First-principles data

PBEsol on HSE06 bands+SOC gives ordered In0.5Al0.5P (space group #115) (ε_biax = +1% in the (110) plane) (remark: doubtful) an electron mobility perpendicular to the strained plane at 300 K of 152.9 cm²/(V s). In the lab, In0.5Al0.5P (alloy, F-43m) shows an electron mobility of 400 cm²/(V s) (1e+17 carriers per cm³, 300 K, n-type, Se-doped).
PBEsol on HSE06 bands+SOC gives 2H-WSe2 (space group P63/mmc) (+0.75% biaxial strain in the (0001) plane) an electron mobility perpendicular to the strained plane at 300 K of 143.5 cm²/(V s), a μp at 300 K (isotropic average) of 537.3 cm²/(V s), an average μh in the strain plane at 300 K of 622.9 cm²/(V s) and a 300 K hole mobility in the direction normal to the strained plane of 366.2 cm²/(V s). In the lab, unstrained WSe2 (P63/mmc) shows an electron mobility of 100 cm²/(V s) and a hole mobility of 80 cm²/(V s).
PBEsol on HSE06 bands+SOC gives SiC (space group #136) (ε_biax = -0.8% in the (001) plane) (remark: doubtful) an electron mobility perpendicular to the strained plane at 300 K of 1279 cm²/(V s), a μp at 300 K (isotropic average) of 365.0 cm²/(V s), an average μh in the strain plane at 300 K of 475.7 cm²/(V s) and a 300 K hole mobility in the direction normal to the strained plane of 143.7 cm²/(V s). When unstrained SiC (4H, P63mc) is measured, the electron mobility is 1000 cm²/(V s). When unstrained SiC (6-layer polytype, P63mc) is measured, the hole mobility is 90 cm²/(V s) (300 K, handbook's upper value for pure samples).
PBEsol on HSE06 bands+SOC gives Sc2CS (space group #160) (ε_biax = +1% in the (0001) plane) an electron mobility perpendicular to the strained plane at 300 K of 211.4 cm²/(V s).
PBEsol on HSE06 bands+SOC predicts that AlBN2 (space group #6) (ε_biax = -0.75% in the (100) plane) (remark: doubtful) has an electron mobility perpendicular to the strained plane at 300 K of 94.24 cm²/(V s).